1. SnBeAg2S4 (I-42m): DD-r2SCANH with spin-orbit coupling bandgap difference (lowest direct − fundamental, DD-r2SCANH) 0.00 eV
2. BiNi2Ho5 (I4/mcm): r²SCAN heat of formation -0.5 eV per atom
3. kusachiite (copper bismuthate), (001) face: r2SCAN+U specific surface energy 0.5 J/m2
4. NbAs2 (niobium diarsenide) (C2/m): r2SCAN, for its lowest face surface energy 1.06 J/m2, work function 5.11 eV
5. Ge3Te4 (R-3m): r²SCAN net spin moment 0.0 μ_B/atom
6. AlSiCN (130) surface (Pmc2_1): r2SCAN+rVV10 depth of the valence band maximum below the vacuum level in semilocal DFT 4.62 eV, semi-local DFT electron affinity (EA) 2.39 eV
7. LaLuSe3 (Cmcm): r2SCAN+rVV10 shear modulus G 35 GPa, modulus of elasticity in tension 90 GPa
8. Al3BC3 (P63cm): r²SCAN heat of formation -0.2 eV per atom
9. La4CaSi3O13 (P6_3), neutral vacancy on the O sublattice (V_{O}): r²SCAN total magnetic moment change ΔM upon vacancy formation 0.00 μB
10. Ni2HoSi3 (I4/mmm): r²SCAN (remark: 4f moments left out; the magnetic order is undecided) net spin moment 0.0 μ_B/atom
11. In2Lu (131) surface (Cmmm): r²SCAN (remark: on (131), next to Lu) final-state energy for H2O dissociation onto adjacent sites (r2SCAN) -1.83 eV
12. MgMn2P2O8 (100) surface (P2_1/c), on: cation: r2SCAN+U ΔE_ads(H2O) at a metal/metalloid cation site -1.18 eV, ΔE_ads(NH3) at a metal/metalloid cation site -1.31 eV, E_ads(H2O) − E_ads(NH3) on a metal or metalloid ion 0.13 eV
13. ZnAg2SiTe4 (I-42m): HSE06 calculated Eg 1.0 eV
14. CuSc3Si2 (Pnma): r²SCAN heat of formation -0.7 eV per atom
15. IrTcHf2 (Fm-3m): r²SCAN bulk elastic modulus 216 GPa
16. HfTaC2 (R-3m): r²SCAN shear modulus G 220 GPa, modulus of elasticity in tension 528 GPa; vs experiment: HfTaC2 (alloy, Fm-3m): Young's modulus = 549 GPa (95.7% dense)